DFT results

Compound & Symmetry & System & Functional & Result & expt. \\
\hline
CdSrF$_4$ & I4$_1$/a & keeping the SrZnF$_4$ lattice & hybrid DFT (HSE06) & computed E$_g$ (direct) 6.535 eV & - \\
Ga$_2$Al$_2$BaO$_7$ & P6$_3$/m & 4.5 GPa & DFT (PBEsol) & computed E$_g$ (direct) 4.238 eV & - \\
C$_{24}$H$_{56}$BiI$_9$N$_4$ & P$\bar{1}$ & - & hybrid DFT (HSE06) & computed E$_g$ (direct) 2.803 eV & optical gap 1.58 eV (absorption onset) \\
trirutile Ta$_2$MgO$_6$ & - & under uniaxial strain of +1.5% in the [110] direction & hybrid DFT (HSE06) & computed E$_g$ (direct) 4.437 eV; orientationally averaged effective hole mass (harmonic average) 2.015 m_0; strain energy per atom 2.894 meV atom⁻¹; tension-positive uniaxial stress 5.371 GPa & Ta2MgO6 (P42/mnm): optical gap 4.28 eV (at an unstated temperature, from the absorption edge in transmission, on a single crystal) \\
PdNiPt$_2$O$_8$ & P$\bar{1}$ & - & hybrid DFT (HSE06) & computed E$_g$ (direct) 1.800 eV; orientationally averaged effective hole mass (harmonic average) 1.431 m_0 & - \\
Zn$_3$Be$_2$S$_3$Te$_2$ & R3m & - & DD-r2SCANH & computed E$_g$ (direct) 1.946 eV & - \\
CdPb$_4$S$_4$Se & R3m & - & hybrid DFT (HSE06) & computed E$_g$ (direct) 1.013 eV & - \\
AgK$_2$Fr$_3$SbP & R3m & - & DFT (PBEsol) & computed E$_g$ (direct) 1.118 eV & - \\
C$_{18}$H$_{10}$Se$_4$ & P$\bar{1}$ & - & HSE06+D3(BJ) & computed E$_g$ (direct) 1.294 eV; orientationally averaged effective hole mass (harmonic average) 0.619 m_0 & - \\
tetragonal zircon BiVO4 & I41/amd & -2.4% biaxial strain in the (001) plane & AM05 & computed E$_g$ (direct) 2.341 eV & - \\
AlInCl$_6$ & C2 & +1.5% uniaxial deformation along [100], cell otherwise fixed & DD-PBE0 & computed E$_g$ (direct) 6.687 eV; median optical transition energy E$_{med}$ 12.52 eV & - \\
Cu$_2$SrO$_2$ & I4$_1$/amd & +2% (100) biaxial strain & DD-r2SCANH & computed E$_g$ (direct) 3.454 eV & unstrained Cu2SrO2 (tetragonal, I41/amd): band gap 3.3 eV (direct) \\